With PET-OMat-S (machine-learned potential), we obtain for rhombohedral Fe6GeAs (space group #166) a wavenumber of the lowest-lying optical phonon at the Brillouin zone centre (negative if imaginary) of 125.2 1/cm.
With rSCAN, we obtain for hexagonal PbSnBi2 intermetallic (space group #187) (remark: doubtful) a density of states within about 0.2 eV of the Fermi energy of 0.319 states/eV per atom.
With r2SCAN, we obtain for AlB2-type HoB2 (-1% biaxial strain in the (0001) plane) a net magnetization of 1.3 μB per atom. In experiments on unstrained HoB2 (P6/mmm), the saturation moment per atom is 3.003 μB (single crystal, 2 K, SQUID magnetization at 5 T along the easy axis).
With LDA, we obtain for rhombohedral Ag2TaNbO6 (silver tantalum niobium oxide) (space group #146) a mean atomic volume of 12 Å^3/atom.
With PBE, we obtain for orthorhombic Ni3Cu3Sn2 intermetallic (space group #25) a mean atomic volume of 14 Å^3/atom.
With PBEsol, we obtain for orthorhombic CdZn3S2Te2 (space group #35) (+1.5% uniaxial strain along [001], other dimensions held) a directional harmonic mean hole mass ⟨1/mh*⟩⁻¹ of 0.206 m_e, an E(ε) − E(0) of 0.970 meV atom⁻¹ and a stress along the uniaxial loading direction (positive for tension) of 1.206 GPa.
With PBEsol, we obtain for trigonal InAlPSb (space group #156) (remark: without LO-TO splitting) a highest-frequency Γ mode without LO–TO splitting of 404 1/cm.
With PBEsol0, we obtain for Sc3GaO6 (space group R3) (+1.5% biaxial strain in the (11-20) plane) a theoretical smallest valence-to-conduction band gap at the same k-point of 6.886 eV.
With PET-OMAD-S+D3(BJ) (machine-learned potential), we obtain for trigonal WMoS3Te (space group #156) (-3% biaxial strain in the (0001) plane) a mean atomic volume of 17 Å^3/atom.
Calculations on tetragonal TlGaTe2 (thallium gallium telluride) (space group #140) (-4.5% uniaxial strain along [001]) with MACE-MPA-0 (machine-learned potential) (remark: without LO-TO splitting) yield a highest-frequency Γ mode without LO–TO splitting of 208 1/cm.
Calculations on HfMo2N3 (space group C2/m) with PET-OMat-S (machine-learned potential) yield a wavenumber of the lowest-lying optical phonon at the Brillouin zone centre (negative if imaginary) of 116.8 1/cm.
Calculations on trigonal Sn4ZrGe3 (tin zirconium germanide) (space group #156) with PBE yield a ΔEf of 0.2 eV/atom.
Calculations on TlSe-type TlInS2 (space group I4/mcm) with PBEsol yield a ΔEf of -0.5 eV/atom.
Calculations on monoclinic MgGaSe2I (space group #10) with PET-OMat-S+D3(BJ) (machine-learned potential) yield a wavenumber of the lowest-lying optical phonon at the Brillouin zone centre (negative if imaginary) of 43.87 1/cm.
Calculations on Sn2ZrTiO6 (space group I4mm) with MS2 yield an electron effective mass m* of 0.31 m_e.
With PBEsol, we obtain for BaPbZr2O6 (space group P4/mmm) a wavenumber of the lowest-lying optical phonon at the Brillouin zone centre (negative if imaginary) of -94.69 1/cm.
With PET-MAD-S 1.6 (machine-learned potential), we obtain for orthorhombic CaZn2Si2 (calcium zinc silicide) (space group #44) (remark: without LO-TO splitting) a highest-frequency Γ mode without LO–TO splitting of 356 1/cm.
Calculations on AlB2As3 (space group P-3m1) with LDA (remark: doubtful: it includes the strain energy of another functional's geometry) yield a ΔEf of 0.2 eV/atom.
Calculations on orthorhombic Ag2CuSn intermetallic (space group #25) (+2% biaxial strain in the (001) plane) with PBEsol (remark: doubtful: the k-mesh, or the interpolation on it, may be too coarse) yield a density of states within about 0.2 eV of the Fermi energy of 0.263 states/eV per atom.
Calculations on orthorhombic ZrGeO4 (space group #65) with PBEsol yield an electron effective mass m* of 0.37 m_e.
Calculations on orthorhombic Ag2Co2AlGaO6 (space group #25) (+2.4% biaxial strain in the (001) plane) with PBE (remark: not the ground state) yield a net magnetization of 0.5 μB per atom.
Calculations on rock-salt HfC (space group Fm-3m) with r2SCAN yield a bulk modulus of 253 GPa. Experiment gives HfC (Fm-3m) a bulk modulus of 241 GPa (298 K).
With PBEsol, we obtain for trigonal MgCd2SSe2 (space group #164) a theoretical Eg of 0.3 eV.
Calculations on Co6TiSiGe5 (space group P6mm) (+1.5% uniaxial strain along [0001]) with LDA yield a theoretical Eg of 0.0 eV.